First-principles data

In2Bi2S5 (P-3m1) by r²SCAN+D4 => calculated band gap 0.00 eV
tetragonal sodium cesium niobium oxide Na2CsNbO4 (I-42m), -1% biaxial strain in the (001) plane by HSE06 hybrid DFT => calculated band gap 5.44 eV
monoclinic silver tetrachloroaurate (C2/c), -2% biaxial strain in the (001) plane by SOGGA11-X => calculated band gap 3.76 eV
rhombohedral S1 Se5 Sn3 (R3), +3.6% shear strain between [1-100] and [11-20] by GW (G₀W₀@HSE06) => calculated band gap 1.47 eV [observed: unstrained S1 Se5 Sn3 (alloy, P-3m1): optical gap 1.41 eV (300 K, piezoreflectance)]
orthorhombic gallium aluminum nitride GaAl2N3 (Immm), -0.75% biaxial strain in the (010) plane by evGW0@r²SCAN => calculated band gap 4.56 eV [observed: GaAl2N3 (alloy, P63mc): band gap 4.87 eV (film, optical transmittance and reflectance)]
cubic MnGa intermetallic (P2_13), at 15 GPa by SOGGA => calculated band gap 0.00 eV
cubic HfNiRhIn intermetallic (F-43m) by HISS => calculated band gap 0.00 eV
InTe (P-6m2) by HSE06+D3(BJ) => calculated band gap 0.98 eV [observed: InTe (tetragonal TlSe-type, I4/mcm): band gap 0.4 eV (77 K, scanning tunnelling spectroscopy)]
Ba2NaIn (Immm) by HISS => calculated band gap 0.00 eV
tetragonal C2 Ga4 S1 Se1 (I-4) by HSE06 hybrid DFT => calculated band gap 2.25 eV
HfPt2 (Cmcm) by HSE06 hybrid DFT => calculated band gap 0.00 eV
InNbO4 (P21212) by DFT-LDA => calculated band gap 2.08 eV
Mg2HgSn (Fm-3m) by r²SCAN+D3(BJ) => calculated band gap 0.00 eV
GaAl2N2P (Cm), +1.2% biaxial strain in the (100) plane by B3LYP => calculated band gap 1.81 eV
rhombohedral B2 P1 Sb1 (R3m), +4.5% biaxial strain in the (0001) plane by HSE06 hybrid DFT => calculated band gap 1.20 eV
monoclinic strontium calcium lead telluride Sr2CaPbTe4 (P2/m) by evGW@r²SCAN => calculated band gap 3.15 eV
tetragonal Pt2Pd3 intermetallic (I4/mmm) by HSE06 hybrid DFT => calculated band gap 0.00 eV
trigonal Al1 B2 N2 P1 (P3m1) by r²SCAN+D3(BJ) => calculated band gap 0.00 eV
orthorhombic TiMo intermetallic (Cmme) by optPBE-vdW => calculated band gap 0.00 eV
Nb2HgCl6 (C2/m) by r²SCAN+D3(BJ)+SOC => calculated band gap 0.00 eV
tetragonal Br1 Cl4 Cs2 I1 S1 (I4mm) by DD-r²SCANH => calculated band gap 3.28 eV
rhombohedral sodium lithium strontium phosphide Na2Li2SrP2 (R-3m) by HSE06 hybrid DFT => calculated band gap 1.78 eV
LiC2O2 (C2/m), -1% biaxial strain in the (010) plane by HSE06 hybrid DFT => calculated band gap 3.69 eV
tetragonal SrAg2GaSn intermetallic (I4mm), on the lattice of SrAg2GaGe by r2SCAN meta-GGA => calculated band gap 0.00 eV
Be2Zn3CdSe4Te2 (P1) by WC => calculated band gap 1.34 eV
tetragonal C1 Ge4 Si5 (I-4m2), +3.6% shear strain between [110] and [001] by DFT-LDA => calculated band gap 0.00 eV
tetragonal ZrPtIn5 intermetallic (P4/mmm) by mBEEF => calculated band gap 0.00 eV
tetragonal C1 Ge1 Si2 (P-4m2), at 10 GPa by r²SCAN+D3(BJ)-ATM => calculated band gap 0.00 eV
monoclinic Al2 Au2 Se3 Te1 (C2) by DFT (PBEsol) => calculated band gap 1.03 eV
zinc-blende InP (F-43m) by r2SCAN meta-GGA => calculated band gap 1.03 eV [observed: band gap 1.34 eV (zincblende, 300 K)]
tetragonal Ge3 Nb4 Se4 Si1 (I-42m) by DFT-LDA => calculated band gap 0.00 eV
rhombohedral Al1 As5 B4 (R3m) by HISS => calculated band gap 0.78 eV